DFT results

According to PBE, the (101̄0) facet of wurtzite AlN (d_slab = 10.8 Å) has an IP of 5.64 eV. Experimentally, AlN (P63mc) has an ionisation energy of 9.5 eV (air-exposed epitaxial film, unchanged after sputter and anneal, synchrotron ARUPS). At the rev-vdW-DF2 level, As_S in MoSSe₃Ta (P3m1) (1 out of 4) shows a substitution energy of 1.72 eV. At the PBEsol level, BaAgAs (P63/mmc) shows a formation enthalpy of -0.81 eV per atom. At the LDA level, a freestanding sheet of Ga₂SeTe (R3m) (thickness of 4 layers) (remark: doubtful) shows an electron affinity χ of 4.20 eV. According to SevenNet-0 (machine-learned potential), Al4BSb3As2 (Cm) has a longitudinal sound speed in the polycrystalline material of 4.646 km/s, an isotropic aggregate VS of 2.325 km/s and a Debye temperature from elastic constants of 267.3 K. At the SevenNet-l3i5 (machine-learned potential) level, a vanadium substitutional on Nb in Hf₂N₆NbZr₃ (P3m1) (1 out of 4) shows a substitution energy of 1.00 eV. According to MACE-MPA-0 (machine-learned potential), the (010) facet of GeO₄Sn (Cmmm) (d_slab = 6.6 Å) has a surface energy σ of 0.90 J/m². At the revPBE level, the (11-20) surface of KYS2 (R-3m) (10.1 Å film) shows an electron affinity χ of 2.23 eV. At the PBE level, the (010) facet of SSb₂Te₂ (C2/m) (d_slab = 4.1 Å) shows an average nearest-neighbor distance ⟨dNN⟩ of 2.610 angstrom, a slab thickness d between the centres of the outermost atoms of 3.858 angstrom and a separation of the closest pair of atoms of 2.436 angstrom. According to rev-vdW-DF2, WMo3Se4Te4 (P-6m2) has a lattice constant a of 3.419 angstrom and a unit-cell parameter c of 27.08 angstrom. At the PBE level, the (110) surface of NaPb (P4/mmm) (7.1 Å film) (remark: doubtful: it includes the strain energy of another functional's geometry) shows a surface energy σ of 0.36 J/m². According to PBE+D3(BJ), S₃Sb₄Se₃ (Pmn2₁) has a V/N of 25.0 A^3/atom. At the WC level, Pt substituting for Au in AuAg3 (P-6m2) (25% Pt) (remark: doubtful) shows a mean density of states in a window of roughly ±0.4 eV centred on EF of 0.310 states/eV per atom. According to revPBE+D3(BJ), trigonal Se (P3₂21) has a theoretical band-gap energy of 0.33 eV. In experiments on it, the band gap is 1.79 eV. According to PBEsol, C substituting for N (next to 3 Ga and 1 In) in InGa3Al2N6 (P3m1) (1 in 18) (remark: doubtful) has a total spin magnetic moment of the cell of 0.280 Bohr magnetons and a maximum atom-resolved spin moment of 0.032 Bohr magnetons. According to r²SCAN, the (112̄0) facet of CuPt-ordered AlAs₂Ga (d_slab = 4.0 Å) has an IP of 5.69 eV. At the r²SCAN level, the (001) facet of scheelite-type GeO₄Zr (d_slab = 5.3 Å) shows an IP of 7.71 eV. According to r²SCAN, the (112̄0) facet of BiNaTe₂ (R3m) (d_slab = 7.9 Å) (remark: doubtful: it includes the strain energy of another functional's geometry) has a surface energy σ of 0.16 J/m². According to RPBE, the (001) facet of monoclinic CLi₂O₃ (d_slab = 8.7 Å) has a theoretical minimum direct band gap of 5.002 eV. Experiment gives bulk CLi2O3 (C2/c) an optical gap of 7.5 eV (roughly, between 7.1 and 7.6 eV by the onset's assumed shape, at 295 K, by reflection electron energy loss spectroscopy). According to SevenNet-0 (machine-learned potential), a neutral Sn vacancy (10-fold site) in Zr2IrAuSn2 (R3m) (24-atom cell, from the pure elements) has a defect formation enthalpy ΔHf of 2.79 eV. At the PBE level, a neutral P vacancy (next to 3 Mo) in WMoP2Cl2 (P3m1) (24-atom cell) (remark: doubtful) shows a total spin magnetic moment of the cell of 0.226 Bohr magnetons and a maximum atom-resolved spin moment of 0.076 Bohr magnetons. At the PBEsol level, CdO₄Zn₃ (Cm) shows a lowest optical phonon frequency at Γ (imaginary shown as negative) of 57.66 cm^-1. According to rVV10, ScSnGeSbSe5 (P3m1) has an incompressibility of 45 GPa. According to PBEsol, Ga_Ge in GeO₄Si (C222₁) (1 out of 4) has a lattice constant a of 7.146 angstrom, a lattice parameter b of 7.168 angstrom, a unit-cell parameter c of 6.987 angstrom, a mean dopant–neighbour distance over the 4 closest atoms of 1.821 angstrom and a relative change in mean atomic volume of 1.896 %. At the PBEsol level, the (110) facet of As₂FeKMn (Cmme) (d_slab = 7.3 Å) shows a work function Φ of 3.68 eV. At the PBE0@PBE level, the (001) surface of HfGeO4 (I41/a) (10.6 Å film) shows a theoretical minimum direct band gap of 6.356 eV. At the MACE-MPA-0 (machine-learned potential) level, Co₆PdPtSi₈ (R3) shows a single-crystal elastic constant C44 of 79.35 GPa, a frequency of the highest optical mode at Γ in the computed cell of 409.1 cm^-1 and an energy of mixing ΔE_mix (reference states: Co₃PtSi₄ and Co₃PdSi₄, both in space group R3) of -0.524 meV atom⁻¹. According to PBE, Hg_Li in LiNbO3-type LiO₃Ta (1 out of 8) has a substitution energy of 5.96 eV. At the rev-vdW-DF2 level, a sheet of BN (P-6m2) (2 layers) (remark: doubtful) shows an electron affinity χ of 1.65 eV. Measurements on BN (cubic, F-43m) find an electron affinity of -0.3 eV. At the PBE level, S₂Se₂Ta₃ (Cm) shows a formation enthalpy of -0.78 eV per atom. At the LDA level, Bi₄S₆Sb₄Se₅Te (Pm) (remark: doubtful: it includes the strain energy of another functional's geometry) shows an energy of mixing ΔE_mix (reference states: Bi₂Sb₂S₃Te₃ and Bi₂Sb₂S₃Se₃, both in space group R3m) of 5.663 meV atom⁻¹. At the MACE-MPA-0 (machine-learned potential) level, the (112̄0) facet of Si₂Sn (P3m1) (4.1-Å-thick slab passivated with hydrogen) shows an excess energy per unit surface area vs. the bulk and free H₂ molecules of 0.089 J/m².